Computed values

compound  space group  system  functional  remark  result  expt.
Se2I  C2/m, No. 12  -  TASK  -  theoretical band-gap energy 0.71 eV  -
Sc3In3TiSe8  R-3m, No. 166  -  HSE06  -  theoretical band-gap energy 0.00 eV  -
Sr2NiAu  P63/mmc, No. 194  -  MACE-MPA-0 (machine-learned potential)  -  lowest q = 0 optical phonon frequency ν_opt (minus sign if imaginary) 16.41 cm-1  -
NaHCl2  Pnnm, No. 58  -  TASK  doubtful  electron effective mass 1.97 m₀  -
ZrPd2Al  P63/mmc  -  AM05  -  D(E) averaged from about 0.2 eV below to about 0.2 eV above E_F 0.648 states/eV per atom  -
PtSn4  Ccce  +0.5% uniaxial strain along [100]  HSE12  -  theoretical band-gap energy 0.00 eV  unstrained PtSn4 (orthorhombic PtSn4 type, Ccce): band gap 0 eV (metallic, no gap)
SnGeC10  P3m1, No. 156  -  MS0  -  theoretical band-gap energy 0.00 eV  -
CO2-III  -  under uniaxial strain of -2.4% in the [100] direction  r²SCAN-L  -  theoretical band-gap energy 6.83 eV  -
Ta2B  I4/mcm, No. 140  +1.5% equibiaxial strain in (001)  r²SCAN  -  reflectance (589 nm) 49.65 %; n(589 nm) 3.886; imaginary part of the refractive index at 589 nm 2.645; n(193 nm) 2.386; imaginary part of the refractive index at 193 nm 2.000  -
Ti2Au2AlTl  P-4m2  -  HSE06  -  bulk modulus B 124 GPa  -
La2RhPt3Sn4  P-4m2, No. 115  pressurized to 6 GPa  v2-sregTM  -  theoretical band-gap energy 0.00 eV  -
CrV2WN4  P-6m2, No. 187  -  optB88-vdW  -  D(E) averaged from about 0.2 eV below to about 0.2 eV above E_F 0.572 states/eV per atom  -
MnPdNiGa  I-4m2  -  LDA  -  volume per atom 12.5 A^3/atom  -
TlNiAlF6  P312  -  PBEsol  -  volume per atom 15.3 A^3/atom  -
CuZrF6  P-3, No. 147  -  SevenNet-l3i5 (machine-learned potential)  -  ω_max(Γ) of the simulation cell 653.4 cm-1; ΔE relative to the R-3 configuration 84.70 meV/atom  -
LaNi2C4  I41/amd, No. 141  -  HSE06  -  E_form 0.68 eV/atom  -
Ni3GeS4  Pmm2  -  AM05  doubtful: it includes the strain energy of another functional's geometry  E_form -0.29 eV/atom  -
Y3Si5N9O  Pbcm, No. 57  -  r²SCAN  -  volume per atom 11.9 A^3/atom  volume 11.82 Å³/atom (150 K, diffraction)
Cs2LiCoF6  P-3m1  -  PBEsol+DMFT  -  largest long-lived d-shell local moment in the paramagnetic state 3.813 Bohr magnetons; largest unscreened (instantaneous) d-shell local moment 3.834 Bohr magnetons  -
Pb2Mg2SSe3  P3m1  -  HSE06  -  lattice constant a 4.191 Å; unit cell dimension c 16.31 Å; density 4.899 g cm⁻³; average nearest-neighbor distance 2.641 Å  -
CdLa2MnO6  R-3  -  DD-RSH-CAM  -  theoretical band-gap energy 3.89 eV  -
Mg2FeH6  Fm-3m, No. 225  under +6.75% shear between [110] and [001]  r²SCAN  -  average nearest-neighbor distance 1.687 Å; shortest center-to-vertex distance in the Mg coordination polyhedron 2.182 Å; maximum distance from Mg to its first-shell neighbors 2.316 Å  -
CuHg2GaSe4  Aem2, No. 39  -  mBEEF  doubtful: it includes the strain energy of another functional's geometry  E_form -0.34 eV/atom  -
Ag3CuSe2  R32, No. 155  -  HSE06  -  theoretical band-gap energy 0.56 eV  -